Calculated properties

Q: What does r2SCAN, averaged at 300 K give for orthorhombic CdLaCsTe3 (Cmcm)?
A: The avg. m_h* is 0.78 mₑ.

Q: What does RPBE give for Cs2PdI2Br4 (I4/mmm) (compare: structure)?
A: The RPBE equilibrium volume is 46.55 A^3/atom and the ΔE_f (RPBE) is -0.928 eV atom⁻¹.
Experiment gives it a volume of 36.38 Å³/atom (diffraction).

Task: estimate the r2SCAN meta-GGA result for trigonal Cu7K3Rb2P4 (P-3m1).
Answer: magnetization M 0.0 μB per atom

Q: What does DFT (PBE) give for V3AsN (Cmcm)?
A: The mass density is 6.69 g/cm^3, the energy above the convex hull of competing phases is 38 meV atom⁻¹, the cohesive energy E_c is 5.64 eV atom⁻¹ and the D(E_F) is 0.96 per eV per atom.

Q: What does r2SCAN+rVV10 give for triclinic Bi2Pb5O8 (P1)?
A: The mass density is 9.13 g/cm^3 and the cohesive energy E_c is 4.13 eV atom⁻¹.

Q: What does r2SCAN+U give for Ca2FeO3Cl2 (C2/m)?
A: The highest magnetic moment on any atom is 3.20 Bohr magnetons, the saturation magnetisation μ_0M_s is 0.00 T and the lowest energy among non-FM spin configurations, referenced to FM is -1 meV per magnetic atom.

Q: What does HSE06+D3 give for IrPSe (P213)?
A: The magnetization M is 0.0 μB per atom.

Q: What does r2SCAN meta-GGA give for Heusler Ga2IrLi?
A: The mean atomic volume is 14 A^3/atom.
In experiments on it, the volume is 13.53 Å³/atom (diffraction).

Q: What does r2SCAN+rVV10 give for cubic Pb2Tl2Te3 (I213)?
A: The mean atomic volume is 34 A^3/atom.

Task: estimate the r2SCAN meta-GGA result for Ag2PdCl4 (Cmce).
Answer: mean atomic volume 24 A^3/atom
In the lab, it shows a volume of 23.43 Å³/atom (diffraction).

Task: estimate the r2SCAN+U result for triclinic Mn2OF3 (P-1).
Answer: magnetization M 0.0 μB per atom

Task: estimate the HSE06 hybrid DFT result for BaHgO2 (R-3m).
Answer: calculated band gap E_g 4.0 eV

Task: estimate the r2SCAN meta-GGA result for monoclinic BeMgSi2N4 (Pc).
Answer: magnetization M 0.0 μB per atom

Task: estimate the r2SCAN meta-GGA result for zircon-type hafnium orthosilicate.
Answer: optical dielectric constant calculated with r2SCAN 3.69
Measurements on HfSiO4 (phase not stated) find an electronic permittivity of 3.8.

Q: What does r2SCAN meta-GGA give for hexagonal GaCu3Sr2 (P6/mmm)?
A: The magnetization M is 0.0 μB per atom.

Task: estimate the DFT (PBE) result for Hf2Ni (I4/mcm).
Answer: modulus of elasticity in shear 20 GPa and E 58 GPa

Q: What does r2SCAN meta-GGA give for orthorhombic lithium metagermanate (Aem2)?
A: The calculated band gap E_g is 4.4 eV.
As measured, Li2GeO3 (Cmc21) has an optical gap of 6.0 eV.

Task: estimate the DFT (PBEsol) result for trigonal Co2IO6 (P312) (compare: mixture).
Answer: volume calculated with the PBEsol functional 10.16 A^3/atom, PBEsol formation enthalpy ΔH_f at 0 K -0.639 eV atom⁻¹ and maximum local magnetic moment (PBEsol) 2.36 Bohr magnetons

Q: What does r2SCAN meta-GGA give for LaInO3 (Cmcm)?
A: The formation enthalpy is -2.7 eV atom⁻¹.

Task: estimate the r2SCAN+U result for rhombohedral TiCrCl6 (R3).
Answer: mass density 2.62 g/cm^3 and energy above the convex hull of competing phases 3 meV atom⁻¹

Task: estimate the r2SCAN meta-GGA result for tetragonal Pd2AcKO4 (P4/mmm).
Answer: mean atomic volume 15 A^3/atom

Q: What does G0W0@r2SCAN give for triclinic NbMnO3 (P-1) (start: r²SCAN)?
A: The G0W0 quasiparticle band gap (r2SCAN starting point) is 1.63 eV, the smallest same-spin direct gap from G0W0 on top of r²SCAN is 1.84 eV, the energy separation between spin-up and spin-down conduction band edges from one-shot GW on r2SCAN is 0.00 eV and the VBM spin splitting from G0W0 with an r2SCAN starting point is 0.00 eV.

Q: What does r2SCAN+U give for tetragonal VFe2F6 (P42/mnm)?
A: The highest magnetic moment on any atom is 3.46 Bohr magnetons, the saturation magnetisation μ_0M_s is 0.00 T and the lowest energy among non-FM spin configurations, referenced to FM is -19 meV per magnetic atom.

Q: What does HSE06 hybrid DFT give for monoclinic SnLi2Rb2O4 (C2/m)?
A: The calculated band gap E_g is 4.3 eV.